Simulation summary

Compound  Symmetry  System  Functional  Result  observed
GaIn₅As₆  P-4m2, #115  at 1 GPa  r2SCAN  cell volume per atom 27.1 Å3/atom  -
MnCdAu₂Cl₆  R3, #146  -  PBEsol  electron effective mass m* 0.39 m0  -
fluorite-type SiO₂  Fm-3m, #225  -  non-SCC DFTB (tight binding)  total energy with respect to the I4/mmm structure 1575 meV per atom  -
SnSSe  Cm  +1.6% biaxial strain in the (001) plane  PET-OMat-S+D3(BJ) (machine-learned potential)  cell volume per atom 24.2 Å3/atom  -
L12 Pt₃Sc  Pm-3m, #221  -  PBE  cell volume per atom 16.1 Å3/atom  volume 15.45 Å³/atom (diffraction)
MoSnSe₄  P-3m1, #164  at 1 GPa  PBE+D3(BJ)  calculated VBM–CBM gap 0.00 eV  -
Ba2CoMoO6  Fm-3m  at 10 GPa  HSE03  maximum atom-resolved spin moment 2.725 μB  Ba2CoMoO6 (Fm-3m) at ambient pressure: ordered moment 2 μB (for Co, 4 K, neutron diffraction)
C  Fd-3m  -  non-SCC DFTB (tight binding)  calculated direct band gap 7.756 eV  smallest direct gap 7.5 eV (diamond, approximate)
NbInMg₄O₈  I-4, #82  -  SevenNet-l3i5 (machine-learned potential)  cell volume per atom 14.2 Å3/atom  -
Rb  Im-3m, #229  +2% uniaxial strain along [001]  PBEsol  ρ_calc 1.671 g/cm3; average nearest-neighbor distance 4.797 Å; smallest first-neighbour distance of rubidium 4.797 Å; distance from Rb to its farthest first-shell neighbor 4.797 Å; average strain perpendicular to the loading direction -1.165 %  unstrained Rb (bcc, Im-3m): density 1532 kg/m³, or 1.532 g/cm³ (293 K)
Hf₂S  P6₃/mmc, #194  -0.75% biaxial strain in the (11-20) plane  PW91  electronic density of states near the Fermi level (within about 0.2 eV) 0.386 states/eV per atom  -
Ag2CuSn  P3m1  -  PET-MAD-S 1.6 (machine-learned potential)  ΔHf 0.21 eV/atom  -